{"formula": "GeSiCSn", "sg": "P3m1", "xc": "MACE-MPA-0 (machine-learned potential)", "volume [Å³/atom]": 18.7}
{"formula": "NiCoV2Ge2", "sg": "P-4m2", "xc": "SevenNet-l3i5 (machine-learned potential)", "volume [Å³/atom]": 14.2}
{"formula": "Ca3SiO", "sg": "Imma", "lab value": "Ca3SiO (Pnma): volume = 20.98 Å³/atom (diffraction)", "xc": "SevenNet-0+D3(BJ) (machine-learned potential)", "volume [Å³/atom]": 20.3}
{"formula": "double perovskite TiLa2MgO6", "lab value": "volume = 12.10 Å³/atom (diffraction)", "xc": "SevenNet-0 (machine-learned potential)", "volume [Å³/atom]": 12.5}
{"formula": "GeBiSbTe4", "sg": "C2/m", "xc": "PET-MAD-S 1.6 (machine-learned potential)", "volume [Å³/atom]": 30.7}
{"formula": "InAlSbBi", "sg": "R3m", "xc": "PET-OMat-S (machine-learned potential)", "volume [Å³/atom]": 35.0}
{"formula": "GeSi2N4", "sg": "P2_1/m", "xc": "MACE-MPA-0 (machine-learned potential)", "volume [Å³/atom]": 11.2}
{"formula": "AuCoMg4Li2", "sg": "R-3m", "xc": "PET-MAD-S 1.6 (machine-learned potential)", "volume [Å³/atom]": 16.5}
{"formula": "Hg6SeTe5", "sg": "Cm", "xc": "PBEsol", "volume [Å³/atom]": 33.5}
{"formula": "MoW2", "sg": "Cmme", "xc": "LDA", "volume [Å³/atom]": 15.4}
{"formula": "Pb4SeS3", "sg": "Pm-3m", "xc": "LDA", "volume [Å³/atom]": 25.5}
{"formula": "SnPb3O4", "sg": "I4mm", "xc": "r²SCAN+rVV10", "volume [Å³/atom]": 19.0}